First-principles data

DFT-r2SCAN run on platinum zirconium fluoride (Pt2ZrF8) [I422] finished: calculated bandgap energy = 1.6 eV
vdW-DF-cx run on tin selenide (SnSe) [P3m1] finished: calculated bandgap energy = 0.0 eV; vs measured: SnSe (Pnma): band gap 0.92 eV (single crystal, grown by chemical vapour transport)
DFT-HSE06 run on potassium lithium magnesium hydride (KLiMg2H6) [C2/m] finished: calculated bandgap energy = 4.5 eV
DFT-HSE06 run on rubidium tungsten oxide (Rb2WO4) [C2/m] finished: calculated bandgap energy = 6.1 eV
DFT-r2SCAN run on antiperovskite Lu3InN [Pm-3m] finished: calculated bandgap energy = 0.0 eV
DFT-r2SCAN run on Ni5Ga3 [Cmmm] finished: calculated bandgap energy = 0.0 eV
r²SCAN+rVV10 run on Cs3SbS3 [Cmc21] finished: calculated bandgap energy = 2.6 eV
HSE06 with spin-orbit coupling run on sperrylite (PtAs2) finished: calculated bandgap energy = 0.7 eV; vs measured: band gap 0.5 eV (ceramic, thermal gap, approximate, resistivity vs temperature)
DFT-HSE06 run on magnesium zirconium iodide (Mg2ZrI6) [P21/m] finished: calculated bandgap energy = 0.7 eV
DFT-HSE06 run on K-Au-Pb compound KAuPb [P63/mmc] finished: calculated bandgap energy = 0.0 eV
DFT-HSE06 run on strontium hafnium zirconium oxide (Sr2HfZrO6) [P21/c] finished: calculated bandgap energy = 5.6 eV
r²SCAN+U run on Tl2V2Cl5F [P4/mmm] finished: calculated bandgap energy = 2.4 eV
DFT-r2SCAN run on SrCoPH [P4/nmm] finished: calculated bandgap energy = 0.0 eV
DFT-r2SCAN run on TlI [I4/m] finished: calculated bandgap energy = 2.5 eV; vs measured: TlI (Cmcm): band gap 2.87 eV (single crystal, 2 K, polarised reflectance)
DD-r²SCANH with spin-orbit coupling run on barium yttrium magnesium oxide (BaY2MgO5) [Immm] finished: calculated bandgap energy = 5.5 eV
DFT-r2SCAN run on PbFeO(BO3) [Pnma] finished: calculated bandgap energy = 2.0 eV
G0W0 with spin-orbit coupling run on MgIn2Te4 [I-4] finished: calculated bandgap energy = 2.1 eV
DFT-HSE06 run on WMo3O12 [Pm] finished: calculated bandgap energy = 2.8 eV
DFT-r2SCAN run on Ba-Rh-Pb compound BaRh2Pb3 [P6/mmm] finished: calculated bandgap energy = 0.0 eV
DFT-HSE06 run on barium tungsten copper phosphide (Ba2WCu2P4) [P42/nnm] finished: calculated bandgap energy = 0.1 eV
DFT-r2SCAN run on lutetium rhodium fluoride (LuRhF8) [Cccm] finished: calculated bandgap energy = 0.6 eV
r²SCAN+U run on MgMnCl4 [P2/c] finished: calculated bandgap energy = 4.6 eV
vdW-DF3-opt2 run on Ge3Sb2As2Te3 [P1] finished: calculated bandgap energy = 0.1 eV
DD-r²SCANH with spin-orbit coupling run on CsAgBr2 [Cmcm] finished: calculated bandgap energy = 4.7 eV